Calculated properties

| compound | symmetry | case | theory | remark | result | experiment |
|---|---|---|---|---|---|---|
| CaTiO3 | Amm2 | - | HSE06+D3(BJ)-ATM | - | calculated band-gap energy 3.79 eV | CaTiO3 (Pnma): band gap 3.5 eV (approximate value) |
| YScGaN3 | I4mm | - | r2SCAN+rVV10 | doubtful | m$_h$* (harmonic average over directions) 0.402 m_e | - |
| MgZnSe$_2$ | R3m | uniaxially strained by +1% along [11$\bar{2}$0] | PET-OMat-S+D3(BJ) (machine-learned potential) | - | volume per atom 24.3 Å^3/atom | - |
| Hf3Zn | Pmm2 | - | vdW-DF-cx | - | volume per atom 19.7 Å^3/atom | - |
| CoPt3Si4 | Pm | +3% shear strain between [010] and [001] | PBEsol | - | mean distance to the closest neighbouring atom 2.343 Å; shortest Co nearest-neighbour distance 2.287 Å; longest Co–neighbour distance in the first coordination sphere 2.902 Å | - |
| TiSi | Cmmm | under 5 GPa | PBE | - | average DOS within approximately ±0.2 eV of the Fermi level 0.535 states/eV per atom | - |
| Fe$_2$P | Fm$\bar{3}$m | - | r2SCAN | - | average DOS within approximately ±0.2 eV of the Fermi level 0.984 states/eV per atom; avg. Fermi velocity v$_F$ 2.966 10⁵ m/s; spin polarization near E$_F$ -73.42 %; largest single-site spin moment (m$_{max}$) 1.372 Bohr magnetons | Fe2P (P-62m): ordered moment 0.92 μB (single crystal, for Fe, 77 K, polarized neutron diffraction at liquid-nitrogen temperature) |
| TaVN$_2$ | Pmm2 | uniaxially strained by -1% along [100] | PBE | - | wavenumber of the lowest-lying optical phonon at the Brillouin zone centre (negative if imaginary) 235.9 1/cm | - |
| In5TlBi6 | P-4m2 | - | PBE+D3(BJ) | doubtful | average DOS within approximately ±0.4 eV of the Fermi level 0.324 states/eV per atom | - |
| Cu2SSe | P3m1 | +0.75% uniaxial strain along [0001] | PBE | - | volume per atom 18.8 Å^3/atom | - |
| MnTiO3 | R3c | +3% biaxial strain in the (0001) plane, other dimensions held | mBJ | - | largest single-site spin moment (m$_{max}$) 4.491 Bohr magnetons | unstrained MnTiO3 (R3c): ordered moment 3.9 μB (for Mn, 2 K, neutron diffraction) |
| Cu$_2$PbGeS$_4$ | I$\bar{4}$ | ε$_{biax}$ = +1.2% in the (001) plane | PBEsol | - | m$_h$* (harmonic average over directions) 0.817 m_e; strain energy E$_s$ 1.007 meV atom⁻¹; average in-plane stress (σ$_{xx}$ + σ$_{yy}$)/2 (tensile > 0) 0.622 GPa | - |
| Ge$_5$C$_3$ | P$\bar{4}$3m | - | r2SCAN | - | bulk elastic modulus 137 GPa | - |
| L10 AuAg | P4/mmm | +1% biaxial strain in the (100) plane | EAM (force field) | - | wavenumber of the lowest-lying optical phonon at the Brillouin zone centre (negative if imaginary) 93.54 1/cm | - |
| HfSn$_3$O$_8$ | P2/m | (001) plane strained biaxially by +2.4%, remaining dimensions unchanged | PBEsol | - | calculated band-gap energy 1.08 eV | - |
| CaBrCl | P2/m | ε$_{biax}$ = +2.4% in the (001) plane | MACE-MPA-0 (machine-learned potential) | - | volume per atom 32.1 Å^3/atom | - |
| HfPdTe$_4$ | P2/m | - | LAK | - | average DOS within approximately ±0.2 eV of the Fermi level 0.390 states/eV per atom | - |
| Ca$_2$OsH$_6$ | Fm$\bar{3}$m | (110) plane strained biaxially by +2%, remaining dimensions unchanged | MACE-MPA-0 (machine-learned potential) | - | strain energy E$_s$ 3.960 meV atom⁻¹; average in-plane stress (σ$_{xx}$ + σ$_{yy}$)/2 (tensile > 0) 2.919 GPa | - |
| Zn$_2$SSe | P$\bar{4}$m2 | - | PET-MAD-S 1.6 (machine-learned potential) | - | ΔE$_f$ -0.94 eV per atom | - |
| Ca$_3$Ag$_3$AsP$_2$ | P3 | - | PET-OMat-S (machine-learned potential) | - | Hill-averaged shear modulus G$_H$ 38.41 GPa; Young's modulus (Voigt–Reuss–Hill average) 95.96 GPa; highest Γ-point phonon frequency of the simulation cell 252.4 1/cm; E − E(P$\bar{6}$2m order, 67% unlike pairs) 2.147 meV atom⁻¹; polycrystalline Poisson's ratio ν (Hill average) 0.249; longitudinal acoustic velocity (polycrystalline average) 4.719 km/s | - |
| WNbCSi | R3m | ε$_{biax}$ = +2.4% in the (0001) plane | r2SCAN | - | volume per atom 13.9 Å^3/atom | - |
| CdZn$_3$O$_4$ | R3m | - | MACE-MPA-0+D3(BJ) (machine-learned potential) | - | bulk elastic modulus 120 GPa | - |
| VFeN$_2$ | P$\bar{4}$m2 | uniaxially strained by -1% along [100] | PBEsol | - | total magnetic moment per atom 0.14 Bohr magnetons per atom | - |
| Bi$_2$Sr$_2$MgCu$_2$O$_8$ | I4/mmm | - | PBE+D3(BJ) | - | volumetric mass density 6.979 g/cm^3; mean distance to the closest neighbouring atom 2.143 Å; lattice parameter along the a axis 3.695 Å; lattice parameter c 30.42 Å; mean bond length between the Mg site and its 8 nearest neighbours 2.316 Å | - |
| RuCo$_7$ | Amm2 | uniaxially strained by +1% along [010] | SevenNet-l3i5 (machine-learned potential) | - | volume per atom 11.5 Å^3/atom | - |
| HgCuSTe | P$\bar{4}$m2 | - | MACE-MPA-0 (machine-learned potential) | without LO-TO splitting | ω$_{max}$(Γ) 250 1/cm | - |
| Sr$_2$MgReO$_6$ | Fm$\bar{3}$m | under 20 GPa | SCAN | - | calculated band-gap energy 0.00 eV | - |
| SiC | Cm | - | GFN1-xTB (tight binding) | - | average DOS within approximately ±0.2 eV of the Fermi level 0.202 states/eV per atom | - |
| Ba$_2$SrTi$_3$O$_9$ | P4mm | ε$_{biax}$ = +2.4% in the (001) plane | r2SCAN | doubtful | m$_h$* (harmonic average over directions) 1.223 m_e | - |
| Ti$_3$C$_2$Si MAX phase | - | - | LDA | - | volume per atom 11.5 Å^3/atom | volume 12.06 Å³/atom (diffraction) |
| SnGe | P3m1 | - | PET-OMAD-S (machine-learned potential) | - | elastic stiffness constant C$_{44}$ 19.76 GPa; polycrystalline Poisson's ratio ν (Hill average) 0.297; empirical Vickers hardness estimate 3.456 GPa; longitudinal acoustic velocity (polycrystalline average) 3.780 km/s; transverse acoustic velocity v$_T$ in polycrystalline form 2.031 km/s; Debye temperature from elastic constants 220.7 K | - |
| CdZnO$_2$ | R3m | - | PBE | - | volume per atom 14.6 Å^3/atom | - |